Calculated properties

sulfur (S) in P3121 | r2SCAN | volume 27.4 Å³ per atom; vs experiment: S (Fddd): volume 25.32 Å³/atom (diffraction)
monoclinic hafnium oxide | PET-OMAD-S (machine-learned potential) | volume 11.3 Å³ per atom; vs experiment: volume 11.53 Å³/atom (diffraction)